DFT results

* double perovskite Ca2NiWO6: DFT-LDA largest spin moment on one atom 1.526 μB; vs lab value: ordered moment 1.94 μB (for Ni, 10 K, neutron powder diffraction)
* La6GeTe5 [C2/m, No. 12], bromine substitutional on tellurium (site 3 of 3), 1 in 15: DFT (r2SCAN) lattice constant a 7.895 Å, lattice constant b 13.71 Å, lattice constant c 7.917 Å, mean distance from the doped site to its 6 nearest neighbours 3.334 Å, change in volume per atom -0.562 %
* ZrRhAs [F-43m, No. 216]: DFT (PBEsol) bulk modulus 164 GPa
* Mn11Si5 [Pm-3m]: r²SCAN+rVV10 density of states within about 0.4 eV of the Fermi level 0.604 states/eV per atom, spin polarisation near the Fermi level -55.32 %, largest spin moment on one atom 1.743 μB
* BaIrGeO6 [P312], (11-20) surface, 10.2 Å film: DFT (r2SCAN) (remark: not the ground state; doubtful: differences from other cells or methods may come from unequal k-meshes, smearings or other settings) largest spin moment on one atom 1.257 μB
* Ti4CuBi2(100) slab [I4/mcm, No. 140], 10.5 Å film: PET-MAD-S 1.6 (machine-learned potential) surface energy 1.40 J/m2
* Cu11Sb3 [Pm], neutral Cu vacancy (site 4 of 11), 28-atom cell: DFT (r2SCAN) mean outward shift of the defect site's first shell of neighbours -0.014 Å, largest shift of a host atom 0.174 Å
* RhPd6Ni [P4/mmm, No. 123], copper substitutional on rhodium, 1 in 4: DFT (PBEsol) lattice constant a 3.817 Å, lattice constant c 7.653 Å, mean distance from the doped site to its 12 nearest neighbours 2.707 Å, change in volume per atom -0.431 %
* Ca4IrO6 [R-3c, No. 167], lanthanum substitutional on calcium (8-fold site), 1 in 16: TASK net spin moment of the cell 3 μB, largest spin moment on one atom 0.548 μB
* TiPt2CuAl2 [P2/m, No. 10]: PET-OMat-S (machine-learned potential) volume 15.3 Å³/atom
* YAuO [P4/nmm, No. 129]: DFT (r2SCAN) lattice constant a 3.848 Å, lattice constant c 7.198 Å
* LaY4Au5, (110) slab, about 10 Å thick, with Ni for the outermost Au: hybrid DFT (HSE06) work function 2.88 eV
* CoPtGe4 [R-3m]: DFT (PBEsol) elastic constant C33 186.9 GPa, elastic constant C44 34.06 GPa, Poisson's ratio (Hill average) 0.383, longitudinal speed of sound in a polycrystal 4.445 km/s, transverse speed of sound in a polycrystal 1.934 km/s, elastic Debye temperature 257.0 K
* AgBiCr2O8 [I-4], Mo substituting for Cr (site 1 of 2), 1 in 8: hybrid DFT (HSE06) calculated widest gap near the Fermi level 2.537 eV, calculated gap between filled and empty levels 2.537 eV
* InAl2P3(010) slab [Cc, No. 9], 17.8 Å film: rVV10 ionization energy 5.62 eV
* zirconium boride [P-3m1, No. 164], molybdenum substitutional on zirconium, 1 in 18: r²SCAN+D3(BJ)-ATM substitution energy 2.64 eV
* FeBi2SnO6(010) slab [P2_1/c, No. 14], 9.0 Å film: hybrid DFT (HSE06) largest spin moment on one atom 3.513 μB
* CuC2NH2Br, tellurium substitutional on bromine in a sheet, 25% Te: r²SCAN+D3(BJ)-ATM (remark: doubtful) work function 4.37 eV
* KIBr6 [P-1], neutral Br vacancy (next to 1 I), 24-atom cell: DFT (r2SCAN) net spin moment of the cell 1 μB, largest spin moment on one atom 0.448 μB
* Hf2AlN [R-3m], neutral Hf vacancy, 28-atom cell: TM density of states within about 0.4 eV of the Fermi level 0.337 states/eV per atom
* TiPtSi [P63mc], Zn substituting for Pt, 1 in 12: vdW-DF2 density of states within about 0.4 eV of the Fermi level 0.575 states/eV per atom
* HfRu2Si2 [I4/mmm, No. 139]: r²SCAN+SOC density of states within about 0.4 eV of the Fermi level 0.357 states/eV per atom
* CuC4N2H4Cl2 [C2/m, No. 12], freestanding sheet, 1 layer: HISS ionization energy 7.40 eV
* GaAl2As3 [P63mc], (10-10) surface, 6.9 Å film: hybrid DFT (HSE06) surface energy 0.66 J/m2
* ordered EuSe0.5S1.5 [Imm2, No. 44]: PET-OMat-S (machine-learned potential) volume 25.5 Å³/atom
* Cs2SnCl6 [P-3m1], (10-10) surface, 18.7 Å film: hybrid DFT (HSE06) mean distance to the nearest neighbour 2.704 Å, distance between the film's outermost nuclei 16.72 Å, shortest distance between two atoms 2.424 Å
* Ba2SrAu3Zn6Ga3 [Fmm2]: MACE-MPA-0 (machine-learned potential) shear modulus (Hill average) 17.90 GPa, Young's modulus (Hill average) 47.79 GPa, highest zone-centre vibration of the computed cell 151.3 cm⁻¹, Poisson's ratio (Hill average) 0.335, longitudinal speed of sound in a polycrystal 3.076 km/s, transverse speed of sound in a polycrystal 1.534 km/s
* LiNi2Si [Fm-3m, No. 225], germanium substitutional on silicon, 1 in 8: DFT (PBEsol) substitution energy 0.63 eV
* Pb7S5SeTe [Imm2, No. 44]: B3LYP calculated widest gap near the Fermi level 1.168 eV, calculated gap between filled and empty levels 1.168 eV
* In8Te2Se3S3, neutral indium-on-selenium antisite defect (site 2 of 3) in a sheet, 32-atom cell: DFT (r2SCAN) (remark: doubtful) net spin moment of the cell 0.333 μB, largest spin moment on one atom 0.030 μB
* BiS2 [C2/m]: r²SCAN+D3(BJ) formation energy -0.43 eV/atom
* Cd2ZnS2Se [P3m1, No. 156], neutral fluorine at an interstitial site, 24-atom cell: SCAN (remark: doubtful: the moment doesn't fit the electron count, so bands are partly filled on this k-mesh) calculated widest gap near the Fermi level 1.385 eV, calculated gap between filled and empty levels 0.000 eV